First-principles data

Experimentally, Hg (P21/c) has a volume of 45.13 Å³/atom (diffraction). tetragonal quicksilver (No. 140) was studied in r²SCAN, where its cell volume per atom equals 29.1 Å3/atom.
Ba3Ge7S17 (P1) was studied in HSEsol, where its cell volume per atom equals 24.7 Å3/atom.
hexagonal Ca2Ir3Si (No. 194) was studied in r²SCAN, where its cell volume per atom equals 17.1 Å3/atom.
Experiment gives BaFeF4 (Cmc21) a volume of 15.33 Å³/atom (diffraction). Within r2SCAN+rVV10, BaFeF4 (Cmc21) is found to have a cell volume per atom of 14.8 Å3/atom.